RhSn in P2_13, No. 198 by PBEsol => volume 16.9 Å³/atom; vs observed: volume 16.90 Å³/atom (diffraction)
titania (TiO2) in P3_121, No. 152 by PBE+U => volume 17.6 Å³/atom; vs observed: TiO2 (P42/mnm): volume 10.41 Å³/atom (diffraction)
InGa2AlP2N2 in Pm, No. 6 by PBEsol => volume 16.3 Å³/atom
ScInAlGaO6 in R3 by LAK => volume 10.7 Å³/atom
orthorhombic calcium chloride in Pnnm, No. 58 by PBEsol => volume 27.2 Å³/atom; vs observed: volume 28.09 Å³/atom (diffraction)
K4Na4O2I3Cl in Amm2 by r2SCAN => volume 29.8 Å³/atom
Lu2YN3 in Immm, No. 71 by PET-MAD-S 1.6+D3(BJ) (machine-learned potential) => volume 13.5 Å³/atom
In3Ga2P5 in Imm2, No. 44 by GFN1-xTB (tight binding) => volume 24.4 Å³/atom
rhodium metal (Rh) in Fm-3m, No. 225 by MEAM (force field) => volume 13.7 Å³/atom; vs observed: volume 13.75 Å³/atom (diffraction)
InGa2Al2Sb5 in R3m, No. 160 by PET-OMat-S+D3(BJ) (machine-learned potential) => volume 30.2 Å³/atom
CoAg in P-6m2, No. 187 by CHGNet 0.3.0 (machine-learned potential) => volume 14.8 Å³/atom
Fe2Ni in P-3m1, No. 164 by MACE-MPA-0 (machine-learned potential) => volume 11.6 Å³/atom